With GGA-PBE, we obtain for In3AlO6 in R3 a ΔE_f of -1.9 eV atom⁻¹. With PBE+U, we obtain for Mn₂Y₃Sb₃O₁₄ in #166 a ΔE_f of -2.7 eV atom⁻¹. Calculations on MoK₂Cl₆ in #225 with SevenNet-l3i5 (machine-learned potential) yield a ΔE_f of -1.4 eV atom⁻¹. Measurements on it find a formation enthalpy of -1464 kJ/mol, or -1.686 eV/atom. With GGA-PBE, we obtain for SiC in P3m1 a ΔE_f of -0.3 eV atom⁻¹. In experiments on SiC (β, cubic, F-43m), the formation enthalpy is -65.3 kJ/mol, or -0.338 eV/atom (298 K). Calculations on AgCaAs in #194 with GGA-PBEsol yield a ΔE_f of -0.8 eV atom⁻¹. With PET-OMAD-S (machine-learned potential), we obtain for NaBiSTe in Pmm2 a ΔE_f of -0.5 eV atom⁻¹. Calculations on SnZn₂SiO₆ in #146 with GGA-PBE yield a ΔE_f of -1.8 eV atom⁻¹. Calculations on Au3Bi in Pmmn with r²SCAN yield a ΔE_f of 0.0 eV atom⁻¹. With PET-OMat-S (machine-learned potential), we obtain for FeCo2Ni in P4/mmm a ΔE_f of 0.0 eV atom⁻¹. With GGA-PBEsol, we obtain for AuInSb₂ in #156 a ΔE_f of 0.1 eV atom⁻¹. Calculations on SnInAg₉Sb in #99 with SevenNet-l3i5 (machine-learned potential) yield a ΔE_f of 0.0 eV atom⁻¹. With GGA-PBE, we obtain for cubic PbTiO3 in Pm-3m (started as Pm-3m) a ΔE_f of -2.3 eV atom⁻¹. When PbTiO3 (distorted CaTiO3 type, P4mm) is measured, the formation enthalpy is -286.5 kcal/mol (298 K). With GGA-PBEsol, we obtain for NiMoTi₂Si₄ in #6 a ΔE_f of -0.5 eV atom⁻¹. With MACE-MPA-0 (machine-learned potential), we obtain for HfGe₂SiO₈ in #25 (remark: doubtful: it includes the strain energy of another functional's geometry) a ΔE_f of -2.2 eV atom⁻¹. With RPBE, we obtain for NiSi in #216 (remark: doubtful: it includes the strain energy of another functional's geometry) a ΔE_f of 0.3 eV atom⁻¹. As measured, NiSi (Pnma) has a formation enthalpy of -86.3 kJ/mol. Calculations on GeScGaSe4 in I-4m2 with GGA-PBEsol yield a ΔE_f of -0.7 eV atom⁻¹. Calculations on Ga₂InAlO₆ in #164 with MACE-MPA-0 (machine-learned potential) yield a ΔE_f of -2.1 eV atom⁻¹. With optB88-vdW, we obtain for CuLiH₂ in #123 (remark: doubtful: it includes the strain energy of another functional's geometry) a ΔE_f of -0.1 eV atom⁻¹. Calculations on Mg4AlSb in R-3m with PET-OMAD-S (machine-learned potential) yield a ΔE_f of -0.1 eV atom⁻¹. Calculations on Bi₄O₄Cl₃Br in #38 with r²SCAN+D4 (remark: doubtful: it includes the strain energy of another functional's geometry) yield a ΔE_f of -1.5 eV atom⁻¹. With GGA-PBE, we obtain for NbC in P-6m2 (remark: doubtful: it includes the strain energy of another functional's geometry) a ΔE_f of -0.2 eV atom⁻¹. When NbC (cubic, Fm-3m) is measured, the formation enthalpy is -138.1 kJ/mol, or -0.7157 eV/atom (298 K). Calculations on CSi₄ in #166 with PET-OMAD-S (machine-learned potential) yield a ΔE_f of 0.2 eV atom⁻¹. Calculations on PtMnAs in #216 (FM) with GGA-PBEsol (remark: doubtful) yield a ΔE_f of -0.2 eV atom⁻¹. Calculations on NbSiC₂ in #156 with MACE-MPA-0 (machine-learned potential) yield a ΔE_f of 0.0 eV atom⁻¹.